DFT results

We ran r2SCAN on a neutral missing nitrogen atom in Be24C9N4 in I4/mmm and found that its change of the net moment by a vacancy is 1 μB.
We ran G0W0 from r²SCAN, before the exciton on Ge2ON2 in Cmc21 and found that its theoretical band gap by G0W0, before the exciton is 5.07 eV.
When W2KO5 in Pnma is calculated with r2SCAN, the largest atomic moment is 0.47 μB, the magnetisation is 0.00 T, the size of the spin polarisation at Fermi level is 0.00 % and the lead of parallel spins over the best other order is -38.6 meV per magnetic atom.
We ran HSE06 on AuYO2 in R-3m and found that its formation energy is -2.3 eV/atom.
When CsCu4P2 in R-3m is calculated with r2SCAN, the volume is 18 Å³/atom.
When Ga32As7P24Cl in P-43m is calculated with r2SCAN, the volume is 21 Å³/atom.
When W5Ge3 in I-4m2 is calculated with r2SCAN, the formation energy is 0.3 eV/atom.
We ran r²SCAN+rVV10 on the (120) surface of SbF3 in Ama2 and found that its surface energy is 0.4 J/m2.
When Ir3Mn in Pm-3m is calculated with r2SCAN, the formation energy is -0.2 eV/atom.
We ran r2SCAN on AlSiCN in Pca21 and found that its volume is 10 Å³/atom.
We ran r²SCAN+rVV10 on Ga3InS5 in P1 and found that its density is 3.83 g/cm³, its energy above competing phases is 25 meV/atom and its cohesive energy is 3.78 eV/atom.
When Bi4BaTe4 in P-3m1 is calculated with r²SCAN+rVV10, the density is 7.46 g/cm³, the energy above competing phases is 57 meV/atom, the cohesive energy is 3.04 eV/atom and the states at Fermi level is 0.03 per eV per atom.
When pure-silica chabazite (SiO2) in R-3m is calculated with r2SCAN, the volume is 22 Å³/atom. When SiO2 (P3221) is measured, the volume is 12.54 Å³/atom (diffraction).
When zinc pyroarsenate in C2/c is calculated with r²SCAN, Reuss's bound at 300 K, the Reuss bulk modulus at 300 K by r2SCAN is 81.4 GPa.
We ran r2SCAN on Zn4HgS5 in I-4 and found that its formation energy is -0.8 eV/atom.
When LiSr2Zn2GaN4 in P21 is calculated with HSE06, the theoretical band gap is 2.1 eV.
We ran r2SCAN on AlMnSi in C2/c and found that its formation energy is -0.2 eV/atom.
We ran r²SCAN, with faces that a learned potential relaxed and DFT didn't on Ti24Ge5N21 in P-3m1 and found that its formation energy of a 5 nm particle, from slabs that a learned potential relaxed and DFT didn't is -1.537 eV per atom.
When the K6Rb6Cs2Si4Te3F24 (107) surface in I4mm is calculated with r2SCAN (remark: about 0.5 eV more on a face of like energy), the semilocal electron affinity is 0.39 eV and the semilocal ionisation energy is 3.01 eV.
When the (100) surface of Ta6Nb5V3B8C8 in Cm is calculated with r2SCAN, the adsorption energy of whole H2O in r2SCAN is -0.60 eV.
We ran r2SCAN on the FeMnSi2 (101) surface in P21 and found that its surface energy is 1.8 J/m2.
When Th3LaCN3 in Pm-3m is calculated with HSEsol, the density is 10.48 g/cm³ and the energy above competing phases is 20 meV/atom.
When ScGdRb2O4 in P2/c is calculated with an estimate of Ce³⁺'s light (r²SCAN+U ΔSCF and a learned potential's force constants), the estimated Stokes shift of Ce³⁺ is 0.31 eV and the estimated width of each of Ce³⁺'s two emission bands at 300 K is 247 meV.
We ran HSE06 on La2Bi4Sn6O21 in Fdd2 and found that its theoretical band gap is 4.2 eV.